DFT results

formula & space group & case & method & remark & result & experiment \\
\hline
CdZn5Te6 & R3m & - & DFT (PBEsol) & without LO-TO splitting & highest optical phonon frequency at Γ 199 cm-1 & - \\
In$_{4}$NAs$_{3}$ & Amm2, #38 & under biaxial strain of -2.25% in the (001) plane, other dimensions fixed & DFT-LDA & - & density of electronic states g(E) within roughly 0.2 eV on either side of the Fermi level 0.160 states/eV per atom & - \\
AgLaRb$_{2}$I$_{6}$ & P$\bar{3}$m1, #164 & in the unit cell of Cs$_{2}$LaAgI$_{6}$ & DSH & - & theoretical E$_{gap}$ 4.75 eV & - \\
PdPt$_{6}$Ti & P4/mmm, #123 & at p = 10 GPa & r2SCAN meta-GGA & - & lattice parameter a 5.488 angstrom; c-axis length 3.866 angstrom; density 18.89 g/cm^3; average nearest-neighbor distance 2.718 angstrom; d$_{min}$(Pt–first shell) 2.700 angstrom; maximum first-shell bond length around platinum 2.788 angstrom & - \\
TiS (titanium monosulfide) & P$\bar{6}$m2, #187 & strained +0.75% in shear between [1$\bar{1}$00] and [0001] & GFN1-xTB (tight binding) & - & lowest Γ-point phonon frequency excluding acoustic modes (imaginary reported as negative) 239.8 cm-1 & - \\
Cs2BaMgI2Br4 & I4/mmm & - & MACE-MPA-0+D3(BJ) (machine-learned potential) & - & lowest Γ-point phonon frequency excluding acoustic modes (imaginary reported as negative) -32.42 cm-1 & - \\
AlIn$_{3}$Sb$_{4}$ & P$\bar{4}$m2, #115 & - & DFT (PBEsol) & - & V/N 33.1 A^3/atom & - \\
Ir$_{2}$TaMg & Pmmm, #47 & - & vdW-DF-C09 & - & V/N 15.4 A^3/atom & - \\
AuTa & P4/nmm, #129 & - & HSE06 hybrid DFT & without LO-TO splitting & highest optical phonon frequency at Γ 184 cm-1 & - \\
TiCu3 & Pm-3m & - & HSE12s & doubtful; without LO-TO splitting & highest optical phonon frequency at Γ 236 cm-1 & - \\
TiGeO$_{4}$ & I4$_{1}$/a, #88 & in the unit cell of HfGeO$_{4}$ & TASK & - & theoretical minimum vertical band gap 3.100 eV & - \\
Zn$_{3}$HgSe$_{4}$ & P3m1, #156 & - & PET-OMAD-S (machine-learned potential) & - & formation energy per atom -0.53 eV per atom & - \\
LaInO3 & R-3c & - & r2SCAN meta-GGA & - & density 7.118 g/cm^3; average nearest-neighbor distance 2.189 angstrom; lattice parameter a 5.892 angstrom; c-axis length 14.05 angstrom; average distance from In to its 6 nearest neighbors 2.151 angstrom & - \\
Ru$_{2}$NbV$_{3}$ & P4/mmm, #123 & - & DFT-LDA & - & V/N 13.6 A^3/atom & - \\
Ag3Cu & I4/mmm & - & DFT (PBEsol) & - & direction-averaged ρλ 8.114 10⁻¹⁶ Ω m²; basal-plane resistivity scaling figure of merit (ρ$_{0λ}$) 8.210 10⁻¹⁶ Ω m²; product of resistivity and electron mean free path along the c direction 7.928 10⁻¹⁶ Ω m²; VRH Poisson's ratio 0.381 & - \\
elpasolite CLYC & Fm$\bar{3}$m, #225 & - & HSE06@PBE & - & theoretical minimum vertical band gap 6.526 eV & band gap = 7.5 eV (estimate from optical spectroscopy) \\
RuNiAl2 & Fm-3m & - & r2SCAN meta-GGA & - & single-crystal elastic constant C44 128.6 GPa; VRH Poisson's ratio 0.286; aggregate compressional wave velocity V$_{P}$ 6.856 km/s; aggregate shear-wave velocity V$_{S}$ 3.755 km/s; Θ$_{D}$ (elastic) 536.9 K & - \\
AlCuLa & P$\bar{6}$2m, #189 & - & r2SCAN meta-GGA & - & V/N 21.4 A^3/atom & - \\
Li3BN2 & P42/mnm & at 10 GPa & DFT (PBEsol) & - & volumetric change -10.88 % & - \\
Fe$_{4}$Mo & I4/m, #87 & - & MACE-MPA-0 (machine-learned potential) & - & bulk elastic modulus 196 GPa & - \\
S (sulfur) & P3$_{2}$21, #154 & - & HSE06+BSE & - & E$_{b}$^exc of the direct-exciton ground state 0.761 eV; photon energy of the first optically allowed exciton resonance 2.981 eV; refractive index at λ = 589 nm from the Bethe–Salpeter equation 2.612 & S (Fddd): refractive index = 2 (optical frequencies) \\
AlGa$_{2}$InSb$_{4}$ & Amm2, #38 & - & r2SCAN meta-GGA & - & formation energy per atom -0.23 eV per atom & - \\
Co$_{2}$RuV & P4/mmm, #123 & - & DFT (PBEsol) & - & lowest Γ-point phonon frequency excluding acoustic modes (imaginary reported as negative) 177.2 cm-1 & - \\
SnCu$_{2}$Te$_{3}$ & Imm2, #44 & - & r2SCAN meta-GGA & without LO-TO splitting & highest optical phonon frequency at Γ 185 cm-1 & - \\
InSb$_{2}$ & P$\bar{3}$m1, #164 & - & HSE06 hybrid DFT & - & V/N 28.9 A^3/atom & - \\
B$_{4}$N$_{3}$P & Cm, #8 & -1% (001) biaxial strain & GFN1-xTB (tight binding) & - & strain-induced change in total energy 3.143 meV/atom; half-trace of the in-plane stress tensor (compression negative) -6.931 GPa & - \\
In$_{2}$ZnCl$_{4}$ & C2/m, #12 & - & DFT-LDA & doubtful: it includes the strain energy of another functional's geometry & formation energy per atom -1.04 eV per atom & - \\
TlLuS$_{2}$ & R$\bar{3}$m, #166 & in the unit cell of LaTlS$_{2}$ & r2SCAN meta-GGA & - & average nearest-neighbor distance 2.965 angstrom; Lu-site bond length averaged over the 6 nearest neighbours 2.818 angstrom & - \\
AlNbO$_{4}$ (aluminum niobate) & Cmmm, #65 & - & r2SCAN meta-GGA & - & electron effective mass 0.92 m₀ & - \\
AlGa$_{2}$PSb$_{2}$ & P3m1, #156 & - & DFT (PBEsol) & - & shear modulus (VRH average) 34.99 GPa; Young's modulus (Voigt–Reuss–Hill average) 88.08 GPa; single-crystal elastic constant C11 113.3 GPa; single-crystal elastic constant C12 37.56 GPa; single-crystal elastic constant C13 30.69 GPa; single-crystal elastic constant C33 122.7 GPa & - \\
half-Heusler CoMnTe & - & +1.5% uniaxial strain parallel to [111] & r2SCAN meta-GGA & - & lattice parameter a 5.858 angstrom; density 7.981 g/cm^3; average nearest-neighbor distance 2.529 angstrom; d$_{min}$(Mn–first shell) 2.529 angstrom; maximum first-shell bond length around manganese 2.560 angstrom; average lateral strain -0.437 % & - \\
Mo$_{2}$WSe$_{2}$Te$_{4}$ & P3m1, #156 & -2% (0001) biaxial strain & r²SCAN+rVV10+SOC & - & theoretical E$_{gap}$ 0.75 eV & - \\